DFT results

- tetragonal HfWCu [P4/nmm]: HSE12 calculated energy gap 0.00 eV
- AlPS4 [I-4], -3% biaxial strain in the (001) plane: M11 calculated energy gap 8.24 eV
- trigonal NaSrScF6 [P312]: HSE06 (remark: doubtful: two programs disagree under PBEsol) calculated energy gap 9.28 eV
- Al5PSb4 [R3m]: rMS-RPBEl calculated energy gap 0.73 eV
- orthorhombic Fe9Zn2Cd [Cmmm]: r²SCAN calculated energy gap 0.00 eV
- tetragonal MgSm2Y [P4mm]: HSE06 calculated energy gap 0.00 eV
- trigonal ordered MgSe0.5Te0.5 [P3m1], ε_biax = -0.5% in the (0001) plane: HSE06 calculated energy gap 2.61 eV
- Cs3OI [Pm-3m], on the lattice of Rb3OI: PBEsol calculated energy gap 0.43 eV
- tetragonal RhTaO4 [I41md]: DD-RSH-CAM+SOC calculated energy gap 3.62 eV
- tetragonal Ru3Pt2Ni [P4/mmm]: HSE06 calculated energy gap 0.00 eV
- inverse Heusler Fe2CoSi [F-43m]: revTPSS calculated energy gap 0.00 eV
- MoNi [Pmma], on the lattice of MoPt: PBEsol calculated energy gap 0.00 eV
- orthorhombic WSiC2 [Pmc21], in the TiSiC2 lattice: LDA calculated energy gap 0.00 eV
- tetragonal AgPtNiZn [I-4m2], in the MgPtNiZn lattice: LDA (VWN) calculated energy gap 0.00 eV
- hexagonal ordered Mo2CSi0.5Ge0.5 [P-6m2]: PBEsol calculated energy gap 0.00 eV
- trigonal YAlWO6 [P312]: HSE06 calculated energy gap 4.55 eV
- rock-salt calcium selenide, +1% uniaxial strain parallel to [111]: HSE06 calculated energy gap 3.02 eV; vs observed: unstrained CaSe (Fm-3m): band gap = 3.85 eV
- tetragonal VW2 [I4/mmm], applied [001]–[110] shear of +1.5%: HSE06 calculated energy gap 0.00 eV
- monoclinic Rb2Ra2S3 [C2/m]: PBEsol calculated energy gap 1.70 eV
- cubic BaSrCrTaO6 [F-43m], under an applied pressure of 4 GPa: HSE12 (remark: not the ground state) calculated energy gap 4.42 eV
- Sc2AuIn [P4/mmm], at 2 GPa: HISS calculated energy gap 0.00 eV
- Sn4P5N3 [R3]: HSE06 (remark: doubtful: the smearing may have much effect on the result) calculated energy gap 0.00 eV
- rhombohedral Pb7S3Se4 [R3m]: r²SCAN calculated energy gap 0.65 eV
- orthorhombic ordered Ba0.5Sr0.5MgSi0.5Ge0.5 [Imm2]: SCAN calculated energy gap 0.00 eV